Calculations on BaScMg₂In₂ intermetallic [P3̄m1] with GGA-PBEsol yield a resistivity at 300 K of 51.7 μΩ cm.
With CAM-B3LYP, we obtain for B2NAs [P-4m2] (-0.8% uniaxial strain along [001]) a calculated band gap of 3.86 eV.
With r²SCAN+SOC, we obtain for Ru₅Rh intermetallic [P6̄2m] a density of states within about 0.2 eV of the Fermi level of 0.800 states/eV per atom.
With AM05, we obtain for CrCu₃ intermetallic [Fm3̄m] (remark: not the ground state) a density of states within about 0.2 eV of the Fermi level of 0.625 states/eV per atom, a mean Fermi velocity of 3.930 10⁵ m/s, a spin polarisation near the Fermi level of 7.96 % and a largest spin moment on one atom of 3.029 μB.
Calculations on Mo2B3 [Imm2] with HSE yield a formation energy of -0.41 eV/atom.
Calculations on VCo₃Al₂ intermetallic [P4/mmm] (in the unit cell of VCo₃Ga₂) with GGA-PBEsol yield a density of states within about 0.2 eV of the Fermi level of 0.667 states/eV per atom.
Calculations on the potassium platinum selenide K₂PtSe₂ [Immm] with r²SCAN yield a static dielectric constant of 9.0.
With GGA-PBEsol, we obtain for BaO4 [C2/c] an elastic Debye temperature of 240.8 K.
With r²SCAN, we obtain for Sc3Cu2Zn [P4/mmm] (+1% uniaxial strain along [110]) a density of states within about 0.2 eV of the Fermi level of 0.627 states/eV per atom, an energy relative to the unstrained cell of 0.811 meV/atom and a uniaxial stress, positive in tension of 1.205 GPa.
Calculations on MoSi2-type Ti2Pd [I4/mmm] (-1.5% uniaxial strain along [100]) with MS1 yield a volume of 15.9 Å³/atom. Experiment gives unstrained Ti2Pd (I4/mmm) a volume of 16.00 Å³/atom (diffraction).
With GGA-PBEsol, we obtain for full-Heusler HfCo₂Ga (-1% uniaxial strain parallel to [111]) a volume of 13.1 Å³/atom.
Calculations on L12 Fe₃Pt [Pm3̄m] with r²SCAN yield a calculated band gap of 0.00 eV.
With HSE06+D3(BJ), we obtain for the strontium bismuth oxide SrBi₂O₄ [C2/m] (+2% [001] uniaxial strain, lateral dimensions fixed) a calculated smallest direct gap of 3.858 eV, an energy relative to the unstrained cell of 0.868 meV/atom and a uniaxial stress, positive in tension of 0.769 GPa.
With r²SCAN, we obtain for MgTi₂Pt₃ intermetallic [P4/mmm] a volume of 15.4 Å³/atom.
Calculations on MnFe₂Pt intermetallic [I4/mmm] with GGA-PBEsol (remark: not the ground state) yield a magnetic moment of 2.16 μB/atom.
With SevenNet-0 (machine-learned potential), we obtain for BaSrZnTeO₆ [F4̄3m] (remark: without LO-TO splitting) a highest zone-center phonon of 675 cm-1.
With GGA-PBEsol, we obtain for the calcium tin phosphide CaSnP₂ [I4̄2d] an electron effective mass of 0.70 m_e.
With HSE, we obtain for Pb2HgSeS2 [C2/c] a volume of 27.1 Å³/atom.
Calculations on CaZrP₂O₈ [C2/m] with r²SCAN yield a formation energy of -3.03 eV/atom.
Calculations on SOF₂ [Pca2₁] with rVV10 yield a volume of 16.3 Å³/atom.
With GGA-PBEsol, we obtain for La2O2Te [P-3m1] a hole mass (harmonic mean over directions) of 0.537 m_e, a shear modulus (Hill average) of 46.53 GPa, a Young's modulus (Hill average) of 118.9 GPa, an elastic constant C11 of 138.9 GPa and an elastic constant C12 of 61.50 GPa.
With GGA-PBEsol, we obtain for CaSO₄ [I4₁/amd] a lowest optical phonon at the zone centre (negative if imaginary) of 86.08 cm⁻¹, a mean lattice thermal conductivity at 300 K of 6.701 W/(m K), a lattice thermal conductivity across the c axis at 300 K of 5.249 W/(m K), a lattice thermal conductivity along the c axis at 300 K of 9.604 W/(m K) and a mean lattice thermal conductivity at 300 K with a single isotope of each element of 6.768 W/(m K). In experiments on CaSO4 (anhydrite, Cmcm), the thermal conductivity is 5.1 W/(m K) and the thermal conductivity is 5.6 W/(m K) (298 K, k11 tensor component).
With MN15-L, we obtain for MgZrIrCo intermetallic [F4̄3m] ((110) plane strained biaxially by +1.5%) a calculated band gap of 0.00 eV.
With HSE, we obtain for the cadmium oxide CdO [R3m] a formation energy of -1.02 eV/atom. Experimentally, CdO (monteponite, Fm-3m) has a formation enthalpy of -61.7 kcal/mol (298 K).
Calculations on the lanthanum iron germanide LaFeGe₃ [I4mm] with HSE yield a lowest optical phonon at the zone centre (negative if imaginary) of 101.6 cm⁻¹.
Calculations on La₄CuIn intermetallic [P4/mmm] with GGA-PBEsol (remark: doubtful: the k-mesh, or the interpolation on it, may be too coarse) yield a lattice constant a of 3.757 Å and a lattice constant c of 12.16 Å.
With optB88-vdW, we obtain for the lanthanum gallium silicide LaGa₆Si [P4/mmm] (remark: doubtful) a density of states within about 0.2 eV of the Fermi level of 0.382 states/eV per atom.
Calculations on CaCu₂Sn intermetallic [R3̄m] with r²SCAN yield a lowest optical phonon at the zone centre (negative if imaginary) of 41.04 cm⁻¹, a resistivity from phonons at 300 K (in the basal plane) of 15.65 μΩ cm, a resistivity from phonons at 300 K (along c) of 63.07 μΩ cm, an electron-phonon coupling constant λ of 0.386 and an electrons' mean free path at 300 K of 9.925 nm.
With HSE06+D3(BJ), we obtain for WMo₂S₅Te [Cm] a calculated smallest direct gap of 2.028 eV and a hole mass (harmonic mean over directions) of 0.719 m_e.
Calculations on the indium aluminum sulfide InAl₃S₄ [P6₃mc] with r²SCAN+D3(BJ) yield a calculated smallest direct gap of 2.656 eV.
Calculations on Ba₄SeS₂Te [Pmmm] (+0.5% uniaxial strain parallel to [001]) with r²SCAN (remark: without LO-TO splitting) yield a highest zone-center phonon of 195 cm-1.
Calculations on SrO2 [Immm] (on the lattice of CaO2) with MACE-MPA-0 (machine-learned potential) (remark: without LO-TO splitting) yield a highest zone-center phonon of 891 cm-1. Measurements on unstrained SrO2 (I4/mmm) find a highest zone-centre phonon of 865 cm⁻¹ (powder, Raman).